Comparing methods with experiment: static dielectric constant

### orthorhombic SmCrO3
| source | value | notes |
|---|---|---|
| r2SCAN+U and HSE06 | 16.3 | calculated |
| r2SCAN, with HSE06's ε∞ | 16.5 | calculated |
| expt. | 23.7 | polycrystal, impedance spectroscopy |

### antifluorite Na2S (Fm-3m)
| source | value | notes |
|---|---|---|
| PBE | 6.977 | calculated |
| r2SCAN | 6.17 | calculated |
| PBEsol | 6.72 | calculated |
| r2SCAN+rVV10 | 6 | calculated |
| expt. | 5 | - |

### Sr4AlNbO8 (P21/c)
| source | value | notes |
|---|---|---|
| r2SCAN | 28.7 | calculated |
| expt. | 22 | ceramic, microwave frequency |

### Pb3O4 (P42/mbc)
| source | value | notes |
|---|---|---|
| r2SCANh | 14.9 | calculated |
| r2SCAN | 15.6 | calculated |
| expt. | 17.8 | at 400 MHz |
| expt. | 20 | powder, 300 K, dielectric measurement |

### alpha-PbO
| source | value | notes |
|---|---|---|
| r2SCAN and r2SCAN+rVV10 | 15.8 | calculated |
| expt. | 25.9 | tetragonal, 298 K |

### Ca4GdO(BO3)3 (Cm)
| source | value | notes |
|---|---|---|
| r2SCAN and HSE06 | 10.4 | calculated |
| LDA | 10.9 | calculated |
| PBE | 12 | calculated |
| HSE06 | 10.6 | calculated |
| PBE0 | 10.5 | calculated |
| expt. | 13.3 | along b, capacitance at 100 kHz |

### anhydrite-type NaClO4
| source | value | notes |
|---|---|---|
| PBE | 5.776 | calculated |
| r2SCAN | 4.87 | calculated |
| expt. | 5.76 | 298 K, at 1 kHz |
| expt. | 5.4 | 293 K |

### karrooite (MgTi2O5)
| source | value | notes |
|---|---|---|
| r2SCAN | 23.4 | calculated |
| expt. | 16 | pseudobrookite type, ceramic, 293 K, at 1 MHz |
| expt. | 17.4 | powder, microwave dielectric measurement |

### CaMgSi2O6 (C2/c)
| source | value | notes |
|---|---|---|
| r2SCAN | 6.64 | calculated |
| expt. | 7.16 | diopside, 60 Hz, 250 mesh powder in liquid, powder in dielectric liquid |

### orthorhombic perovskite SrZrO3 (Pnma)
| source | value | notes |
|---|---|---|
| r2SCANh | 33.7 | calculated |
| PBE0 | 35.3 | calculated |
| r2SCAN | 35.51 | calculated |
| HSE06 | 35.7 | calculated |
| PBEsol | 37.41 | calculated |
| expt. | 38 | ceramic, 293 K |

### phenakite (Be2SiO4)
| source | value | notes |
|---|---|---|
| LDA | 6.04 | calculated |
| PBE | 6.27 | calculated |
| r2SCAN | 5.93 | calculated |
| PBEsol | 6.19 | calculated |
| PBE0 | 5.9 | calculated |
| expt. | 6.22 | - |

### Sr5Nb4O15 (P-3c1)
| source | value | notes |
|---|---|---|
| PBE0 | 80.7 | calculated |
| r2SCAN+rVV10 | 52.8 | calculated |
| LDA | 48 | calculated |
| HSE06+D3 | 48.8 | calculated |
| r2SCAN+D4 | 59.8 | calculated |
| expt. | 40 | polycrystal, 93% dense, microwave resonator |

### scheelite SrWO4
| source | value | notes |
|---|---|---|
| PBE0 | 8.84 | calculated |
| r2SCAN | 8.671 | calculated |
| PBE+D3 | 9.28 | calculated |
| PBE | 9.56 | calculated |
| PBEsol | 9.43 | calculated |
| expt. | 7.9 | ceramic, microwave frequency |

### LiH (Fm-3m)
| source | value | notes |
|---|---|---|
| PBE0 | 13.7 | calculated |
| PBEsol | 14.13 | calculated |
| r2SCAN | 13.4 | calculated |
| HSE06 | 13.8 | calculated |
| PBE | 14.94 | calculated |
| expt. | 12.9 | - |
| expt. | 13.2 | 298 K, lithium-6 isotope |

### orpiment (As2S3) (P21/c)
| source | value | notes |
|---|---|---|
| r2SCAN and r2SCAN+rVV10 | 9.43 | calculated |
| expt. | 9.7 | - |

### seligmannite PbCuAsS3
| source | value | notes |
|---|---|---|
| r2SCAN | 18.3 | calculated |
| r2SCAN0 | 15.6 | calculated |
| LDA | 23.4 | calculated |
| PBEsol | 23.1 | calculated |
| HSE06 | 16.9 | calculated |
| expt. | 40 | seligmannite, 295 K, at 2 GHz |